First-principles data

Pb2TiHfO6 [P4/mmm, tetragonal], at 8 GPa by LDA+U (remark: doubtful) → electron effective mass 0.77 m_0
ordered Sc0.5Al0.5N [P3m1, trigonal], at 16 GPa by PBE → volume per atom 11 Å³ per atom
ordered Ga0.5Al0.5N [P3m1, trigonal] by r2SCAN+D3(BJ) → computed E_g 3.2 eV
NbMoTe4, nanosheet by PBE → DOS within ~0.2 eV of E_F 0.721 states/eV per atom
CsKMgSe2 [P-4m2] by PBEsol (remark: doubtful) → hole effective mass (harmonic mean over directions) 1.362 m_0
BiGaSe2Te [R3m, rhombohedral] by PBEsol+D3(BJ) → computed E_g 0.0 eV
ordered GeS0.5Se0.5 [P2_1/m, monoclinic], +2.4% biaxial strain in the (001) plane by PW91 → hole effective mass (harmonic mean over directions) 0.604 m_0
LaFePtGe2 [I-4m2, tetragonal] by PBE → net spin moment 0.5 μB per atom
WVS2Se2 [P3m1, trigonal], +1.2% biaxial strain in the (0001) plane by LDA → net spin moment 0.1 μB per atom
CuSnO2 [P4/nmm] by LDA → volume per atom 14 Å³ per atom
ordered Mg0.5Zn0.5O [Cm, monoclinic], +1.2% uniaxial strain along [010] by PBE → computed E_g 1.8 eV; vs experimental value: Mg0.5Zn0.5O (alloy, P63mc): band gap = 4.5 eV (film)
Co2NiSi6 [P-3m1, trigonal], -3.6% biaxial strain in the (0001) plane, other dimensions held by PBEsol → lowest optical-branch frequency at the BZ center (negative for an imaginary mode) 121.9 cm^-1
YSc2Ga2N5 [Imm2], +0.8% uniaxial strain along [001] by r²SCAN → electron effective mass 0.36 m_0
Al3P2As [P3m1, trigonal], -3.6% biaxial strain in the (0001) plane, other dimensions held by PBEsol → strain energy 37.65 meV per atom, average in-plane stress (tensile positive) -8.391 GPa
CoFe [Pm-3m, cubic] by MACE-MPA-0 (machine-learned potential) (remark: doubtful: the cells may differ in a second way, such as a distortion that only some of them made, so their differences needn't come from the stated change) → volume per atom 12 Å³ per atom; vs experimental value: volume = 11.66 Å³/atom (diffraction)
PbSnO2, nanosheet, -0.75% uniaxial strain along a shortest lattice vector by LDA (remark: doubtful) → ionization energy 5.7 eV
ScNbInC [P-6m2, hexagonal] by PBEsol → volume per atom 16 Å³ per atom
LaScO3 (lanthanum scandium oxide) [P3m1, trigonal] by PBE → hole effective mass (harmonic mean over directions) 1.903 m_0
trigonal lithium metaniobate, -3% uniaxial strain along [1-100], other dimensions held by PBEsol (remark: doubtful) → electron effective mass 1.21 m_0
Ni6MgAlC2 [P4/mmm, tetragonal], +3% biaxial strain in the (001) plane by PBEsol → computed E_g 0.0 eV
BaMnO3 (barium manganese trioxide) [P6_3mc, hexagonal] by PBEsol (remark: not the ground state) → E_f -2.3 eV/atom
InGa2AlO6 [R3, rhombohedral], -1% biaxial strain in the (0001) plane by PBE (remark: doubtful) → hole effective mass (harmonic mean over directions) 1.504 m_0
zinc-blende ZnS, -1% uniaxial strain along [111] by PBEsol → total (electronic + ionic) dielectric constant 9; vs experimental value: unstrained ZnS (sphalerite, F-43m): static permittivity = 8.3 (mineral)
Cd6S5Se [P3m1, trigonal] by PBEsol+D3 (remark: doubtful: it includes the strain energy of another functional's geometry) → E_f -0.6 eV/atom
CsAu3O2 [P-3m1, trigonal] by PBE → lowest optical-branch frequency at the BZ center (negative for an imaginary mode) 18.49 cm^-1
Li2NbVF6 [R3, rhombohedral], +2.25% shear strain between [0001] and [11-20] by PBEsol (remark: doubtful) → electron effective mass 2.30 m_0
ordered Al1.5Ga0.5O3 [R3, rhombohedral] by PBE → electron effective mass 0.37 m_0
Bi2RuAlO6 [P4/mmm, tetragonal] by PBE (remark: doubtful) → spin polarization ratio near the Fermi energy -8.04 %, largest atomic spin magnetic moment 0.510 Bohr magnetons
CsLuC2O6 [C2/c, monoclinic], +2% uniaxial strain along [100], other dimensions held by r²SCAN (remark: doubtful) → hole effective mass (harmonic mean over directions) 2.974 m_0
Te (tellurium) [Pm-3m, cubic], at 4.5 GPa by PBEsol → DOS within ~0.2 eV of E_F 0.538 states/eV per atom
LaBiAl2O6 [I-42m, tetragonal] by PBEsol → unit-cell parameter a 5.312 Å, unit cell dimension c 7.609 Å, theoretical density 7.700 g/cm3, average distance from each atom to its closest neighbor 2.016 Å
AuSe2 [Pnnm, orthorhombic] by PBEsol (remark: doubtful: it relaxed to a cell whose proportions differ from the given one's by over 8%) → volume per atom 24 Å³ per atom